First-principles data

cubic NiSc [Pm-3m]
functional: LDA
remark: without LO-TO splitting
highest-frequency Γ mode without LO–TO splitting: 197 cm^-1

AgIn2Bi [P4/mmm]
functional: PBE
remark: doubtful
density of states within about 0.2 eV of the Fermi energy: 0.444 states/eV per atom
average band velocity magnitude at EF: 9.409 10⁵ m/s

Pb3HfTi2O9 [P4mm]
functional: r²SCAN
remark: doubtful: it relaxed to a cell whose proportions differ from the given one's by over 8%
calculated band gap Eg: 2.02 eV

tetragonal MnPd [P4/mmm]
functional: r²SCAN
remark: not the ground state
density of states within about 0.2 eV of the Fermi energy: 0.308 states/eV per atom
average band velocity magnitude at EF: 6.970 10⁵ m/s
spin polarisation of the electronic states near the Fermi level: -18.92 %
highest spin moment of any atom: 4.158 Bohr magnetons
observed: MnPd (CuAuI type, P4/mmm): ordered moment 4.4 μB (for Mn, 298 K, neutron diffraction)

trigonal chromium diselenide [P-3m1], uniaxially strained by +3% along [11-20]
functional: rVV10
atomic volume: 21.1 Å3/atom

MoVTe4 [P-6m2], +1.5% biaxial strain in the (0001) plane
functional: rev-vdW-DF2
atomic volume: 25.6 Å3/atom

NbZrSi2O8 [I-4m2], +1.2% uniaxial strain along [001]
functional: PBEsol
atomic volume: 10.8 Å3/atom

In2Ga2S3Se [P3m1]
functional: revPBE+D3(BJ)
CBM effective mass: 0.16 mₑ

MnP-type platinum monosilicide, at a pressure of 12 GPa
functional: PBEsol
longest Si–neighbour distance in the first coordination sphere: 2.782 Å
ΔV/V: -5.198 %

tetragonal CsCu4Se3 [P4/mmm]
functional: revPBE
enthalpy of formation: -0.34 eV per atom

hexagonal C2HfSi [P6_3mc]
functional: GLLB-SC
CBM effective mass: 0.60 mₑ

tetragonal Cl5Cs2ISn [I4mm], biaxially strained by -1.5% in the (100) plane
functional: PET-MAD-S 1.6 (machine-learned potential)
atomic volume: 33.9 Å3/atom

trigonal CrHfN2 [P-3m1]
functional: SCAN
net magnetic moment μ: 0.59 μ_B/atom

rhombohedral Ga2InN3 [R3], +2.4% biaxial (0001) strain at constant perpendicular cell length
functional: PBE0@PBE
calculated band gap Eg: 2.14 eV

Fe4Co3Ni [P4/mmm]
functional: MEAM (force field)
atomic volume: 11.6 Å3/atom

SnSi9 [I-4]
functional: PBEsol
polycrystalline transverse sound velocity: 4.389 km s⁻¹
elastic Debye temperature θD: 523.1 K

rhombohedral ordered In0.5Ga0.5AlO3 [R3]
functional: MACE-MPA-0 (machine-learned potential)
enthalpy of formation: -2.47 eV per atom

rhombohedral AlGaO3 [R3c], biaxially strained by +1.2% in the (0001) plane
functional: r²SCAN
minimum optical phonon frequency ω_min at the Γ point (imaginary modes negative): 190.9 cm^-1
average electronic part of the relative permittivity: 3.563
mean long-wavelength refractive index: 1.888
ne − no: -0.038

MnFe6Pt [Cmmm], at 4.5 GPa
functional: PBE
density of states within about 0.2 eV of the Fermi energy: 1.034 states/eV per atom
spin polarisation of the electronic states near the Fermi level: 16.97 %
highest spin moment of any atom: 2.447 Bohr magnetons

Ta5W2C7 [R-3m], -2% uniaxial strain along [1-100]
functional: r²SCAN
atomic volume: 10.8 Å3/atom

cubic strontium tin oxide [Pm-3m]
functional: PBE
remark: doubtful
directionally averaged hole effective mass (harmonic mean): 1.042 mₑ

Ce3InO [Pm-3m]
functional: WC
density of states within about 0.2 eV of the Fermi energy: 2.441 states/eV per atom
spin polarisation of the electronic states near the Fermi level: 21.70 %
highest spin moment of any atom: 0.387 Bohr magnetons

LiFePO4 [Pnma], +1.5% uniaxial strain along [100]
functional: BLYP
remark: not the ground state
net magnetic moment μ: 0.57 μ_B/atom
observed: unstrained LiFePO4 (orthorhombic olivine, Pnma): saturation moment per atom 0.6286 μB (single crystal, in a saturating field, 5 K, pulsed-field magnetization)

monoclinic Mg2O3Zn [C2/m], biaxially strained by -2% in the (001) plane
functional: PBEsol
ΔE vs. the undeformed cell: 8.511 meV atom⁻¹
mean in-plane stress (negative in compression): -7.218 GPa

rhombohedral HgI4Pb [R-3m]
functional: PBE+D3(BJ)
enthalpy of formation: -0.73 eV per atom

orthorhombic copper silver sulfide [Cmcm]
functional: PBEsol
Voigt–Reuss–Hill shear modulus: 17.09 GPa
Hill-averaged Young's modulus: 46.31 GPa
Hill-averaged Poisson ratio: 0.355
longitudinal acoustic velocity (polycrystalline average): 3.460 km s⁻¹
polycrystalline transverse sound velocity: 1.641 km s⁻¹
elastic Debye temperature θD: 210.8 K

Sc4In3N7 [C2/m]
functional: r2SCAN+D3(BJ)
remark: doubtful
directionally averaged hole effective mass (harmonic mean): 0.691 mₑ

tetragonal LaMnSi [P4/nmm], opposite spins on successive (110) layers
functional: PBEsol
atomic volume: 19.7 Å3/atom

rhombohedral InSbSe3 [R3m], at a pressure of 4 GPa
functional: PBEsol
ΔV/V: -5.681 %

cubic Al4FeHgSe8 [F-43m], biaxially strained by +2.25% in the (001) plane
functional: PBEsol
D_calc: 5.353 g/cm3
average nearest-neighbor distance: 2.503 Å
minimum distance from Hg to its nearest neighbors: 2.588 Å
longest Hg–neighbour distance in the first coordination sphere: 2.588 Å
strain along the (001) plane normal: -2.910 %

VSnS3Se [P3m1], -3.6% uniaxial strain along [1-100]
functional: PBE+D3(BJ)
net magnetic moment μ: 0.18 μ_B/atom

tetragonal FeMn [P4/mmm], biaxially strained by -3% in the (100) plane
functional: MEAM (force field)
atomic volume: 11.8 Å3/atom